Simulation summary

crystal & symmetry & case & experiment & method & remark & atomic volume [Å³/atom] \\
\hline
hieratite (K$_{2}$SiF$_{6}$) & - & ε$_{biax}$ = +1% in the (001) plane & unstrained K2SiF6 (Fm-3m): volume 14.47 Å³/atom (diffraction) & PET-OMat-S (machine-learned potential) & - & 15.8 \\
Sn2GeSi & P-4m2 & -1.5% biaxial strain in the (001) plane & - & LDA & - & 26.5 \\
Al2Ga2P3As & Pm & -0.8% uniaxial strain along [100] & - & PBE & - & 21.7 \\
Fe$_{4}$LaP$_{12}$ & Im$\bar{3}$ & -1.6% uniaxial deformation along [111] & unstrained Fe4LaP12 (Im-3): volume 14.13 Å³/atom (diffraction) & PET-OMAD-S (machine-learned potential) & - & 13.6 \\
AuCo$_{3}$ & Pm$\bar{3}$m & - & - & PBEsol & - & 12.1 \\
ilmenite NaBiO3 & R-3 & - & volume 14.30 Å³/atom (diffraction) & r2SCAN & - & 14.3 \\
rock-salt SiC & Fm-3m & - & SiC (R3m): volume 10.36 Å³/atom (diffraction) & PBE & - & 8.4 \\
ordered Ba$_{0.5}$Sr$_{0.5}$TiO$_{3}$ & Cm & - & - & rigid-ion Morse (force field) & doubtful & 12.4 \\
TiNb3O8 & Immm & -3% biaxial strain in the (001) plane & - & PBEsol & - & 10.8 \\
LaBiAl2O6 & P4/mmm & - & - & r²SCAN+D3(BJ)-ATM & - & 10.7 \\
laurite (RuS$_{2}$) & - & ε$_{biax}$ = -0.75% in the (001) plane & unstrained RuS2 (Pa-3): volume 14.72 Å³/atom (diffraction) & r2SCAN & - & 14.7 \\
hexagonal BN & - & +1.6% uniaxial deformation along [1$\bar{1}$00] & unstrained BN (P63/mmc): volume 9.04 Å³/atom (diffraction) & GFN1-xTB (tight binding) & - & 9.3 \\